Computed values

Crystal & Space group & Functional & Volume [Å^3/atom] & experimental value \\
\hline
ordered Ta0.75Nb0.25 & #63 & r2SCAN & 18.1 & - \\
Zr10MoBi5 & I422 & r2SCAN & 23.1 & - \\
K3Sc2TiTe6 & #12 & r2SCAN+rVV10 & 31.4 & - \\
Na3Rh3GeO8 & #166 & r2SCAN & 11.3 & - \\
C22H22Cl2S2 & #2 & r2SCAN+rVV10 & 9.5 & volume 10.00 Å³/atom (100 K, diffraction) \\
C15H14N2O3 & #15 & r2SCAN+rVV10 & 9.3 & - \\
TaRh5In4 & #123 & r2SCAN & 16.4 & - \\
FeTaSe4 & Pmn21 & r2SCAN+rVV10 & 20.9 & - \\
lithium tetrafluoronickelate(II) & #74 & r2SCAN+U & 10.1 & - \\
K3NaPu2O6 & C2/c & r2SCAN & 16.4 & - \\
Ba2In2Sn2As & C2/m & r2SCAN & 33.0 & - \\
Hf3Ga3Al2 & #63 & r2SCAN & 17.5 & - \\
Y6RhO12 & R-3 & r2SCAN & 13.4 & - \\
Pa2OsSi2 & #71 & r2SCAN & 18.8 & - \\
C4H10CuN2O4 & #12 & r2SCAN+rVV10 & 8.2 & volume 8.67 Å³/atom (293 K, diffraction) \\
La(SH)S & #11 & r2SCAN & 22.4 & - \\